Simulation summary

We ran HSE06 on half-Heusler LiInSn [F-43m] and found that its calculated band gap Eg is 0.12 eV.

When Li2CrO3 [C2/m] is calculated with r2SCAN+U, the calculated band gap Eg is 0.88 eV.

When NaSnP [R3m] is calculated with r2SCAN, the calculated band gap Eg is 0.92 eV. When NaSnP (P63mc) is measured, the optical gap is 0.95 eV (from a Tauc plot for an indirect gap, at an unstated temperature, by diffuse reflectance).

When Ba(SCN)2 [C2/c] is calculated with DD-r2SCANH with spin-orbit coupling, the calculated band gap Eg is 6.56 eV.